DFT-LDA gives the (100) facet of Y₃Au₂ [No. 127] (t_film = 4.0 Å) a work function of 3.42 eV.
GGA-PBE predicts that the (101̄0) facet of HfZr₂CN₂ [No. 164] (t_film = 11.2 Å) has a work function of 3.63 eV.
GGA-PBE predicts that a gallium-for-silicon substitution in CoNi₃Si₈ [No. 221] (1 of 16 replaced) has a density of states N(E) averaged over approximately EF ± 0.4 eV of 0.211 states/eV per atom.
AM05 gives the (001) facet of PtCuAl₂ [No. 4] (t_film = 4.8 Å) a work function of 4.46 eV.
GGA-PBE gives a neutral vacancy on the calcium sublattice in CaNi₂Si₂ [No. 139] (supercell size: 25 atoms, reference: pure elements) an E_form of 3.45 eV.
HSE06@PBE predicts that SrSiN2 [P21/c] has a calculated smallest direct gap of 4.405 eV. Experiment gives it an optical gap of 4.2 eV (roughly, at an unstated temperature).
GGA-PBEsol predicts that a zirconium-for-yttrium substitution in cubic Laves phase YIr₂ (25% Zr doping) (remark: doubtful: the average over energy may be far from the value at the Fermi level itself, and can even change the other way) has a density of states N(E) averaged over approximately EF ± 0.4 eV of 0.734 states/eV per atom.
GGA-PBE gives a freestanding sheet of Nb₃Se₂S₄ [No. 1] (2-layer) a density of states N(E) averaged over approximately EF ± 0.2 eV of 0.839 states/eV per atom.
PBE0@PBE predicts that the (010) facet of Sr₂HfO₄ [No. 55] (t_film = 15.5 Å) has a VBM depth below vacuum of 5.90 eV.
RPBE predicts that Mo₅Ge₃ [No. 140] has a density of states N(E) averaged over approximately EF ± 0.4 eV of 0.678 states/eV per atom.
PBE+D3(BJ) gives Al₃BP₄ [No. 215] (remark: doubtful: it includes the strain energy of another functional's geometry) a mixing enthalpy with respect to F4̄3m BP and F4̄3m AlP of 164.8 meV atom⁻¹.
rev-vdW-DF2 gives Ge₂STe [No. 31] a cell parameter a of 3.949 Å, a b-axis lattice constant of 11.03 Å, a c of 4.540 Å, a ρ of 5.121 g/cm3, a mean nearest-neighbor separation of 2.592 Å and a mean Te–neighbor distance (3 nearest neighbors) of 2.762 Å.
GGA-PBEsol predicts that the (112̄0) facet of Ta₂CS [No. 166] (t_film = 4.9 Å) has a density of states N(E) averaged over approximately EF ± 0.2 eV of 0.528 states/eV per atom.
r²SCAN+rVV10 predicts that a freestanding sheet of BN [No. 187] (number of layers: 1) has a calculated smallest direct gap of 5.423 eV. In experiments on BN (hexagonal (h-BN), P63/mmc), the smallest direct gap is 6.4 eV (film, 300 K, photocurrent spectroscopy).
r²SCAN+D3(BJ) predicts that a cadmium-for-aluminum substitution (site 5 of 6) in Al₆P₂AsSb₃ [No. 25] (1 of 24 replaced) (remark: doubtful: it includes the strain energy of another functional's geometry) has a ΔE_sub of 0.95 eV.
optB88-vdW predicts that the (100) facet of WMoSi₄ [No. 12] (t_film = 11.7 Å) has a density of states N(E) averaged over approximately EF ± 0.2 eV of 0.364 states/eV per atom.